Simulation summary

Formula; Symmetry; Method; Result; measured
Sc₃SiSe₂; Immm; r²SCAN; volume 20 Å³ per atom; -
Be₄TeO₇; P6₃mc; r²SCAN; volume 9 Å³ per atom; Be4TeO7 (F-43m): volume 9.06 Å³/atom (diffraction)
LaB₃O₆; P2₁; HSE; theoretical band gap 7.2 eV; -
Ge3Ir2S3; R-3; r2SCAN+rVV10; "density 8.04 g/cm³; energy above competing phases 96 meV/atom; cohesive energy 5.07 eV/atom"; IrGe1.5S1.5 (alloy, skutterudite-type): density 8.12 g/cm³ (298 K, X-ray diffraction)